Crystal, Symmetry, System, expt., Functional, Remark, Result
ordered Ba₀.₅Ca₀.₅TiO₃, "P4/mmm, tetragonal", same cell size and shape as BaSrTi₂O₆, -, PBEsol, -, computed minimum direct band gap 2.046 eV
HfO₅W, "I4mm, tetragonal", -, -, PET-OMat-S (machine-learned potential), without LO-TO splitting, top zone-centre optical mode 991 cm-1
ordered AlP₀.₅As₀.₅, "R3m, rhombohedral", "under biaxial strain of +2.4% in the (0001) plane, other dimensions fixed", -, PET-OMat-S (machine-learned potential), -, strain-induced change in total energy 13.98 meV atom⁻¹; direction-averaged in-plane stress σ_ip (positive for tension) 4.003 GPa
CaO₆Zn₅, "P3m1, trigonal", -, -, MACE-MPA-0 (machine-learned potential), doubtful: the cell is unstable against strain in DFT, Voigt–Reuss–Hill shear modulus 15.68 GPa; E_Hill 44.93 GPa; elastic constant C11 158.4 GPa; elastic constant C12 91.60 GPa; elastic constant C13 82.05 GPa; elastic constant C33 176.3 GPa
CHf₃N₃Zr, "R3m, rhombohedral", uniaxially strained by +0.5% along [0001], -, LDA, -, computed energy band gap 0.00 eV
BInPSb, "R3m, rhombohedral", -, -, PBE+D3(BJ), -, electron band mass 0.32 mₑ
AsFSn, "F-43m, cubic", 6 GPa, -, PBE, -, unit-cell parameter a 6.082 Å; crystal density 6.279 g/cc; mean distance to the closest neighbouring atom 2.633 Å; d_min(As–first shell) 2.633 Å; maximum first-shell bond length around arsenic 2.633 Å; volume change -6.959 %
Ba2CaWO6, I4/m, -, volume 14.76 Å³/atom (diffraction), PW91, -, V/N 15.1 Å³/atom
MoWO6, P4mm, "+2.25% biaxial strain in the (001) plane, other dimensions held", -, HSE06@PBE, -, computed energy band gap 1.75 eV
ThCoAl4, Cmcm, -, -, r2SCAN, -, crystal density 6.179 g/cc; mean distance to the closest neighbouring atom 2.574 Å; unit-cell parameter a 4.090 Å; cell parameter along the b axis 15.67 Å; cell length c 6.691 Å; mean first-shell distance at the Al site 2.836 Å
HfZrS4, Cmmm, at 4 GPa, -, PBEsol, -, V/N 21.5 Å³/atom
alpha-Sn, -, -, volume 34.19 Å³/atom (diffraction), r2SCAN, -, V/N 35.4 Å³/atom
PbSSeZn, "P3m1, trigonal", -, -, rev-vdW-DF2, -, crystal density 5.616 g/cc; mean distance to the closest neighbouring atom 2.515 Å; unit-cell parameter a 4.074 Å; cell length c 7.889 Å; average distance from the Zn site to its 4 nearest neighbors 2.456 Å
ordered Si₀.₅Sn₀.₅, "F-43m, cubic", -, -, PBE, -, formation energy from the elements 0.15 eV/atom
O₅Ta₂, "C2/m, monoclinic", -, -, PBEsol, -, directional harmonic mean hole mass ⟨1/m_h*⟩⁻¹ 2.181 mₑ
ZnS, P3m1, -, ZnS (β (cubic)): band gap 3.6 eV (direct), HSE06@PBE, -, computed energy band gap 3.33 eV